First-principles data

When WMoGeSi<sub>3</sub> in Amm2, orthorhombic (-2.25% strain applied along the [001] axis) is calculated with DFT (PBE), the strain-induced change in total energy is 10.26 meV per atom and the uniaxial stress (tension positive) is -10.75 GPa.
We ran hybrid DFT (HSE06) on tetragonal PbTiO<sub>3</sub> and found that its calculated band gap is 3.27 eV.
When In<sub>5</sub>PAs<sub>4</sub> in I-4, tetragonal is calculated with MACE-MPA-0 (machine-learned potential), the lowest Γ-point phonon frequency excluding acoustic modes (imaginary reported as negative) is 62.42 cm⁻¹.
When delta-WN ((11-20)-plane biaxial strain: -1.5%, cell clamped out of plane) is calculated with DFT (PBE) (remark: without LO-TO splitting), the maximum zone-center phonon frequency (no LO-TO splitting) is 500 cm⁻¹.
When vacancy-ordered double perovskite Rb<sub>2</sub>TeCl<sub>6</sub> in Fm-3m, cubic ((001)-plane biaxial strain: -3.6%, cell clamped out of plane) is calculated with DFT (PBE), the direction-averaged optical dielectric constant is 3.320, the mean long-wavelength refractive index is 1.822 and the n<sub>e</sub> − n<sub>o</sub> is -0.004. When unstrained Rb2TeCl6 (Fm-3m) is measured, the refractive index is 1.867 (powder, at 589 nm, grain immersion in white light).
We ran DFT (PBEsol) on rock-salt InN in Fm-3m (+1.5% shear strain between [110] and [001]) and found that its ⟨d<sub>NN</sub>⟩ is 2.320 Å, its min. N–1NN distance is 2.320 Å and its d<sub>max</sub> from N to its first coordination shell is 2.320 Å.
When Au3Bi in Fm-3m is calculated with DFT (PBEsol), the V/N is 19.9 Å^3/atom.
When AgCuO in Cmme (-1% uniaxial strain along [001]) is calculated with DFT (PBEsol) (remark: doubtful), the lattice constant b is 7.598 Å and the cell length c is 3.879 Å.
When Na<sub>2</sub>CdPb in F-43m, cubic is calculated with DFT (PBE), the elastic stiffness coefficient c<sub>44</sub> is 17.49 GPa, the polycrystalline Poisson's ratio ν (Hill average) is 0.318, the longitudinal wave velocity of the polycrystalline aggregate is 2.520 km s⁻¹, the polycrystalline transverse sound velocity is 1.301 km s⁻¹ and the θ<sub>D</sub> from the mean sound velocity is 145.6 K.
We ran DFT (PBEsol) on CrFeB<sub>8</sub> in P2/m, monoclinic (+3% strain applied along the [100] axis) and found that its V/N is 7.3 Å^3/atom.
We ran DFT (PBE) on SnSb in P4/mmm, tetragonal (+1.5% strain applied along the [110] axis) (remark: doubtful) and found that its Fermi velocity averaged over the Fermi surface is 11.48 10⁵ m/s.
We ran DFT (PBEsol) on VTiSi in F-43m, cubic and found that its ΔH<sub>f</sub> is 0.45 eV atom⁻¹.
When SnReTe<sub>4</sub> in P-6m2, hexagonal is calculated with rev-vdW-DF2, the cell length a is 3.688 Å, the cell length c is 14.43 Å, the mass per unit volume is 7.965 g cm⁻³ and the ⟨d<sub>NN</sub>⟩ is 2.905 Å.
When Al2Si2O7 in Fd-3m (at 6 GPa) is calculated with DFT (PBEsol), the hole effective mass (harmonic mean over directions) is 1.401 m₀.
We ran DFT-LDA on ScInN<sub>2</sub> in R-3m, rhombohedral and found that its V/N is 11.6 Å^3/atom.
When Ga<sub>8</sub>P<sub>7</sub>As in R3, rhombohedral is calculated with DFT (PBEsol), the cell length a is 9.452 Å, the cell length c is 11.56 Å, the mass per unit volume is 4.730 g cm⁻³ and the ⟨d<sub>NN</sub>⟩ is 2.337 Å.
When LiSbF<sub>6</sub> in R-3, rhombohedral is calculated with DFT (PBE), the electron effective mass m* is 1.02 m₀.
When MgS in P3m1, trigonal ((0001)-plane biaxial strain: +2%, cell clamped out of plane) is calculated with PET-OMat-S+D3(BJ) (machine-learned potential), the strain-induced change in total energy is 7.410 meV per atom and the average in-plane stress (tensile positive) is 2.558 GPa.
We ran GFN1-xTB (tight binding) on GeSi<sub>5</sub>N<sub>8</sub> in Pm, monoclinic (-2% isotropic strain within the (010) plane) and found that its V/N is 11.2 Å^3/atom.
We ran DFT (r2SCAN) on Al<sub>3</sub>GaAs<sub>4</sub> in P-43m, cubic ((111)-plane biaxial strain: -2.25%, cell clamped out of plane) and found that its strain-induced change in total energy is 14.72 meV per atom and its average in-plane stress (tensile positive) is -4.739 GPa.
We ran DFT (PBEsol) on a free-standing 2D crystal of HfO<sub>2</sub> and found that its electron effective mass m* is 1.42 m₀.
When TiN in P6<sub>3</sub>/mmc, hexagonal (constrained to the ZrN lattice) is calculated with DFT (PBE) (remark: doubtful), the Fermi velocity averaged over the Fermi surface is 2.775 10⁵ m/s.
We ran rSCAN on Co2AgPd in P2/m (spins ferromagnetic) and found that its DOS within ~0.4 eV of E<sub>F</sub> is 0.860 states/eV per atom, its spin polarization P close to the Fermi level is -70.14 % and its maximum local spin moment is 2.152 Bohr magnetons.
We ran PBEsol+D3(BJ) on InAgSe in P4/mmm (at 15 GPa) and found that its calculated band gap is 0.00 eV.
We ran DFT (PBEsol) on Co2PI in R-3m and found that its ΔH<sub>f</sub> is -0.21 eV atom⁻¹.
We ran GW (G₀W₀@PBE) on galena (PbS) (+3.6% [111] uniaxial strain, lateral dimensions fixed) and found that its calculated E<sub>g</sub> (direct) is 0.898 eV. Experimentally, unstrained PbS (rocksalt, Fm-3m) has a smallest direct gap of 0.41 eV (300 K).
When Fe3TlTe3 in P63/m is calculated with DFT-LDA, the magnetization M is 0.88 Bohr magnetons per atom.
We ran r2SCAN+rVV10 on AlB2N3 in C2/m (at 1.5 GPa) and found that its cell length a is 13.31 Å, its lattice constant b is 2.655 Å, its cell length c is 7.959 Å, its mass per unit volume is 2.529 g cm⁻³, its ⟨d<sub>NN</sub>⟩ is 1.485 Å and its min. B–1NN distance is 1.407 Å.
We ran DFT (PBE) on Pb<sub>2</sub>SSe in R-3m, rhombohedral (input geometry with Cm symmetry) and found that its energy per atom referenced to the R-3m structure is 0.00 meV per atom.
When AlN in F-43m is calculated with MACE-MPA-0 (machine-learned potential), the V/N is 10.7 Å^3/atom. In experiments on AlN (P63mc), the volume is 10.43 Å³/atom (diffraction).
When Mg2CdZnO4 in P4/mmm (-2% biaxial strain in the (110) plane) is calculated with MACE-MPA-0 (machine-learned potential), the lowest Γ-point phonon frequency excluding acoustic modes (imaginary reported as negative) is 98.81 cm⁻¹.
We ran DFT (PBE) on TiGe<sub>2</sub>TaO<sub>6</sub> in P4/mmm, tetragonal (remark: doubtful: it includes the strain energy of another functional's geometry) and found that its ΔH<sub>f</sub> is -2.01 eV atom⁻¹.